ZnGa2SnN4 (I-42m)
functional: LDA
remark: doubtful
mean electronic relative permittivity: 7.265
long-wavelength refractive index (mean over directions): 2.695

Ga2TeSSe (Cc)
functional: PBEsol
transverse speed of sound in a polycrystal: 1.824 km/s
elastic Debye temperature: 197.8 K

hcp Rh
functional: PBEsol
density of states within about 0.2 eV of the Fermi level: 1.631 states/eV per atom
Drude plasma energy (mean over directions): 8.470 eV
Drude plasma energy (in the basal plane): 7.930 eV
Drude plasma energy (along c): 9.457 eV
resistivity times mean free path, ρλ (mean over directions): 3.665 10⁻¹⁶ Ω m²
resistivity times mean free path, ρλ (in the basal plane): 4.513 10⁻¹⁶ Ω m²
experimental value: Rh (Fm-3m): plasma energy = 5.19 eV (from infrared Drude fit, optical), product of resistivity and mean free path = 4.5 10⁻¹⁶ Ω m² (film, by Fuchs' model, Fuchs-Sondheimer fit of resistivity against thickness)

PbHg₂ZnTe₄ (P3m1)
functional: LDA
remark: without LO-TO splitting
top optical phonon: 175 cm⁻¹